Task: estimate the r2SCAN result for half-Heusler ScPtSb.
Answer: magnetic moment 0.00 μB/atom

Task: estimate the r2SCANh result for LiCaGaN2 [P2_1/c, No. 14].
Answer: magnetic moment 0.00 μB/atom

Task: estimate the r2SCAN result for TbCdSn [P6_3/mmc, No. 194] (remark: 4f moments left out).
Answer: magnetic moment 0.00 μB/atom

Q: What does r2SCAN give for ErBiO3 [R3c] (remark: 4f moments left out)?
A: The magnetic moment is 0.00 μB/atom.

Task: estimate the r2SCAN result for Li8GeO6 [P6_3cm, No. 185].
Answer: magnetic moment 0.00 μB/atom

Q: What does vdW-DF-cx give for Y4P2Cl3 [P-3m1, No. 164]?
A: The magnetic moment is 0.00 μB/atom.

Q: What does r2SCAN+U give for double perovskite LiLa2MoO6?
A: The magnetic moment is 0.10 μB/atom.

Task: estimate the r2SCAN result for Mn8Rh [I4/mmm, No. 139].
Answer: magnetic moment 0.00 μB/atom

Q: What does r2SCAN give for Y2CrSbO7 [Imma, No. 74] (remark: the magnetic order is undecided)?
A: The magnetic moment is 0.27 μB/atom.
Experiment gives Y2CrSbO7 (pyrochlore, Cr/Sb disordered, Fd-3m) a saturation moment per atom of 0.2355 μB (powder, in a saturating field, SQUID magnetometry).

Q: What does optB86b-vdW give for Ac2C2I [C2/c, No. 15]?
A: The magnetic moment is 0.00 μB/atom.

Task: estimate the r2SCAN result for YCrO4F [C2/m, No. 12].
Answer: magnetic moment 0.00 μB/atom

Q: What does PBE0 give for Sr2La2O5 [Cmcm, No. 63]?
A: The magnetic moment is 0.00 μB/atom.

Q: What does r2SCAN+rVV10 give for Ag2TeS2 [C2/m, No. 12]?
A: The magnetic moment is 0.00 μB/atom.

Task: estimate the r2SCAN+rVV10 result for YGa2S4 [R-3m].
Answer: magnetic moment 0.00 μB/atom

Q: What does r2SCAN+D4 give for Ta4Nb3 [R-3m]?
A: The magnetic moment is 0.00 μB/atom.

Q: What does r2SCAN+rVV10 give for CaNi3Zn2 [P6/mmm, No. 191]?
A: The magnetic moment is 0.00 μB/atom.